Computed values

cubic RbTeO3 [Fm-3m]
functional: r2SCAN
mean electron effective mass: 0.21 electron masses

Rb2Cr3Se4 [Cm]
functional: r2SCAN+rVV10
density-of-states mass of the electrons: 1.42 mₑ
electron mass in the lightest direction: 0.67 mₑ
electron mass in the heaviest direction: 4.68 mₑ
electrons' distance to the next band at their edge: 0.80 eV
density-of-states mass of the holes: 2.70 mₑ
hole mass in the lightest direction: 0.75 mₑ

monoclinic lithium monouranate [C2/m]
functional: Slack's formula on r2SCAN's elastic constants
lattice thermal conductivity at 300 K by Slack's formula: 5.0 W/(m K)

monoclinic CsBrCl4 [C2/m]
functional: HSE06
calculated least direct gap: 3.55 eV

hexagonal Li5AuN2 [P6/mmm]
functional: r2SCAN
quadrupole resonance frequency of ⁷Li: 0.298 MHz
quadrupole coupling of ⁷Li: 0.596 MHz

tetragonal LaCuBi2 [P4/nmm]
functional: r2SCAN+rVV10, from the Fermi surface
mean plasma frequency: 5.00 eV

hexagonal LaAcF6 [P-6m2]
functional: r2SCAN
density: 6.89 g/cm³
energy above competing phases: 24 meV/atom
cohesive energy: 6.11 eV/atom

hexagonal KNbSe2 [P6_3/mmc]
functional: DD-r2SCANH with spin-orbit coupling
calculated band gap: 1.25 eV

cubic ZnIr2S4 [Fd-3m]
functional: r2SCAN+rVV10
density: 7.77 g/cm³
energy above competing phases: 18 meV/atom
cohesive energy: 4.80 eV/atom

tetragonal Cs2PdAuCl5 [P4/mmm]
functional: LDA
volume: 26.8 Å³ per atom

orthorhombic KCuAl2SeS3 [Ama2]
functional: r2SCAN+rVV10
volume: 23.7 Å³ per atom

orthorhombic ZnAl2SiP4 [Pmc2_1], start: r²SCAN
functional: GW (G₀W₀@r2SCAN)
calculated band gap: 2.59 eV

trigonal HfBO [P-3m1]
functional: r2SCAN+rVV10
least plasma energy over polarisations: 0.30 eV
share of sunlight that a flat surface absorbs: 67 %
plasmonic quality −ε1/ε2 at 633 nm: 0.00
reflectance at 633 nm: 26 %
contrast of the reflectance between polarisations at 633 nm: 11 points

tetragonal CsLuGaF7 [P4mm]
functional: r2SCAN
volume: 17.9 Å³ per atom

tetragonal ordered SrZr0.5Ti0.5O3 [P4/mmm]
functional: HSE06
calculated least direct gap: 3.72 eV

LaSn [Cmcm]
functional: r2SCAN+rVV10
field gradient Vzz at La: -3.09 10²¹ V/m²
asymmetry η of the gradient at La: 0.99
frequency of ¹³⁹La's highest NQR line: 2.94 MHz

orthorhombic palladium phosphide sulfide [Pbcn]
functional: r2SCAN+rVV10
remark: without LO-TO splitting
highest zone-center phonon frequency: 483 cm⁻¹

rhombohedral Ge2Sb2Te [R-3m]
functional: r2SCAN+rVV10
calculated band gap: 0.00 eV

K2BeSnSb2 [R3m]
functional: r2SCAN
strongest Raman line above 50 cm⁻¹: 164 cm⁻¹
scattering efficiency of the strongest Raman line above 50 cm⁻¹: 2087.1 10⁻⁹ per cm and steradian
scattering efficiency of all the Raman lines above 50 cm⁻¹, longitudinal ones aside: 5365.0 10⁻⁹ per cm and steradian
share of the strongest Raman line in the area of all above 50 cm⁻¹, longitudinal ones aside: 39 %

SrTeO3 [Ama2]
functional: r2SCAN
net magnetic moment: 0.00 μB per atom

rhombohedral LiBaCl3 [R-3c]
functional: r2SCAN
electronic permittivity: 3.09
lowest optical vibration at Γ: -20 cm⁻¹
highest vibration at Γ, with the longitudinal shift: 335 cm⁻¹

cubic potassium hydride [Fm-3m], temperature: 600, bands: hse06, doping: 20
functional: Boltzmann transport with scattering in proportion to the density of states (r2SCAN's bands fitted to HSE06's, with spin-orbit coupling)
Seebeck coefficient with 10²⁰ electrons per cm³ at 600 K, with scattering in proportion to the density of states: -192 μV/K
Seebeck coefficient with 10²⁰ holes per cm³ at 600 K, with scattering in proportion to the density of states: 425 μV/K

orthorhombic FeGeSe2 [Pmn2_1]
functional: r2SCAN
remark: or more
electron mass in the heaviest direction: 50 mₑ
hole mass in the heaviest direction: 50 mₑ

spinel cadmium indium selenide [Fd-3m]
functional: HSE06
calculated least direct gap: 1.20 eV
lab value: CdIn2Se4 (α, P-42m): smallest direct gap = 1.73 eV (absorption edge)

cubic MoZn7 [Fm-3m]
functional: r2SCAN
formation energy: -0.02 eV per atom

cubic La3Te4 [I-43d]
functional: r2SCAN+rVV10
net magnetic moment: 0.00 μB per atom

rhombohedral CsCrF7 [R3]
functional: r2SCAN+rVV10
formation energy: -2.36 eV per atom

cubic indium monobromide [Fm-3m]
functional: HSE06
calculated least direct gap: 1.59 eV
lab value: InBr (Cmcm): smallest direct gap = 2.33 eV (2 K, polarised reflection)

monoclinic TlOH·H2O [Pc]
functional: vdW-DF2
calculated least direct gap: 2.76 eV

cubic RbMgScF6 [F-43m], temperature: 300
functional: Boltzmann equation in r2SCAN
mean lattice thermal conductivity in r2SCAN at 300 K: 4.5 W/(m K)

tetragonal ordered CsCdI0.5Br2.5 [I422]
functional: r2SCAN+rVV10
volume: 34.3 Å³ per atom

orthorhombic BPSe4 [I222]
functional: r2SCAN
mean electron effective mass: 0.77 electron masses